Pt₃Rh (P-6m2, No. 187)
functional: PET-OMat-S (machine-learned potential)
E_form: 0.02 eV atom⁻¹

Na₂AcLuTe₄ (P2/m, No. 10)
functional: rMS-RPBEl
directional harmonic mean hole mass ⟨1/mh*⟩⁻¹: 0.420 mₑ

Ca₂PdNiZn (Imm2, No. 44), +3% biaxial strain in the (001) plane, other dimensions held
functional: DFT-r2SCAN
average nearest-neighbor distance: 2.738 Å
d_min(Pd–first shell): 2.637 Å
longest Pd–X distance (X = first-shell neighbor): 3.098 Å

Cs₂ThPbSeS₃ (Pm, No. 6)
functional: SG4
me*: 0.67 mₑ

CaTiPd₂ (P4/mmm, No. 123), on the lattice of CaTiNi2
functional: DFT-HSE06
calculated energy gap: 0.00 eV

Hf₃MoW₂N₆ (R32, No. 155)
functional: PBEsol+DMFT
highest long-lived on-site d-electron moment in the paramagnetic (PM) phase: 0.156 μB
max. instantaneous d moment: 1.691 μB
quasiparticle mass enhancement: 1.043

NaAlI₄ (I-4, No. 82)
functional: DFT-HSE06
C33: 4.44 GPa
C44: 1.59 GPa
Hill-averaged Poisson ratio: 0.354
polycrystalline longitudinal sound velocity: 1.193 km s⁻¹
polycrystalline shear wave velocity: 0.567 km s⁻¹
Debye temperature ΘD from the average sound velocity: 51.49 K

Ag₂InGaO₄ (Pnnm, No. 58)
functional: DFT-r2SCAN
lowest zone-center optical phonon frequency (negative if imaginary): 28.18 cm⁻¹

SrBr₂ (Pnma, No. 62)
functional: PET-OMAD-S+D3(BJ) (machine-learned potential)
mean atomic volume: 31.8 Å^3/atom
observed: volume 37.65 Å³/atom (diffraction)

PbSiO4 (C2221), on the lattice of SnSiO4
functional: DFT-HSE06
calculated energy gap: 3.06 eV

CaIn₂TiO₆ (R3, No. 146)
functional: MACE-MPA-0+D3(BJ) (machine-learned potential)
mean atomic volume: 12.6 Å^3/atom

ordered AlSe₀.₅S₀.₅ (Cm, No. 8)
functional: PBEsol on HSE06 bands + SOC
directionally averaged electron mobility at 300 K: 77.92 cm2/V·s
hole mobility μh at 300 K (averaged over directions): 70.95 cm2/V·s

LiCuHfBr₆ (R3, No. 146), +2.25% shear strain between [1-100] and [0001]
functional: HSE06+D3(BJ)
calculated energy gap: 3.35 eV

LiSnP (P6₃mc, No. 186)
functional: PET-OMAD-S (machine-learned potential)
remark: doubtful: it relaxed to a cell whose proportions differ from the given one's by over 8%
C11: 67.76 GPa
C12: 80.05 GPa
C13: 13.03 GPa
C33: 102.4 GPa
C44: 14.55 GPa

Cu₂AlGa₃O₈ (R-3m, No. 166)
functional: AM05+SOC
net spin moment: 0.14 μB per atom

ScInAlN₃ (P3m1, No. 156), at 8 GPa
functional: DFT-PBEsol
lowest zone-center optical phonon frequency (negative if imaginary): 142.4 cm⁻¹
isotropic average of the lattice thermal conductivity tensor at 300 K: 14.17 W m-1 K-1
in-plane (⊥ c) lattice thermal conductivity at 300 K: 15.28 W m-1 K-1
lattice thermal conductivity parallel to c (300 K): 11.97 W m-1 K-1
direction-averaged lattice contribution to the thermal conductivity at 300 K with every element isotopically pure: 14.19 W m-1 K-1

LuAlBr₅Cl (P1, No. 1)
functional: rVV10
me*: 0.55 mₑ

NaLi₅ (P-62m, No. 189)
functional: DFT-r2SCAN
mean atomic volume: 23.9 Å^3/atom

YCu₄In (F-43m, No. 216)
functional: DFT-HSE06
remark: doubtful: it includes the strain energy of another functional's geometry
E_form: -0.34 eV atom⁻¹

TiPdAuIn (F-43m)
functional: DFT-PBEsol
lowest zone-center optical phonon frequency (negative if imaginary): 84.44 cm⁻¹

2H delafossite AgAlO₂
functional: DFT-PBEsol
mean atomic volume: 11.0 Å^3/atom
observed: volume 11.09 Å³/atom (diffraction)

In₂GaAlP₄ (P3m1, No. 156), at 4 GPa
functional: GFN1-xTB (tight binding)
mean atomic volume: 22.8 Å^3/atom

Na₂Li₂TiO₄ (C2/m, No. 12)
functional: r2SCAN+D3(BJ)-ATM
remark: doubtful
directional harmonic mean hole mass ⟨1/mh*⟩⁻¹: 1.327 mₑ

WIrRh₂ (Cmcm, No. 63)
functional: PET-OMat-S (machine-learned potential)
E_form: -0.33 eV atom⁻¹

Pt5S3Se5Te2 (P3m1), at 8 GPa
functional: r2SCAN+rVV10
density of states within about 0.4 eV of the Fermi energy: 0.260 states/eV per atom

MnNiPdSe₆ (P312, No. 149)
functional: rVV10
remark: not the ground state; without LO-TO splitting
maximum zone-center phonon frequency (no LO-TO splitting): 246 cm⁻¹

NaYIn₂I₆ (R3, No. 146)
functional: DFT-r2SCAN
remark: doubtful
directional harmonic mean hole mass ⟨1/mh*⟩⁻¹: 1.851 mₑ

Mg2LaTaO6 (R-3)
functional: DFT-r2SCAN
remark: doubtful
directional harmonic mean hole mass ⟨1/mh*⟩⁻¹: 2.703 mₑ

In₃BiTa₄O₁₆ (P1, No. 1)
functional: DFT-PBEsol
static k value: 28.3

GaB₃N₄ (Cm, No. 8)
functional: DFT-PBEsol
bulk modulus B: 303 GPa

Mg₃AuGa₃Ge₂ (P-62m, No. 189)
functional: rVV10
density of states within about 0.2 eV of the Fermi energy: 0.340 states/eV per atom

SbPO4 (Cmcm)
functional: DFT-PBEsol
remark: doubtful
directional harmonic mean hole mass ⟨1/mh*⟩⁻¹: 0.645 mₑ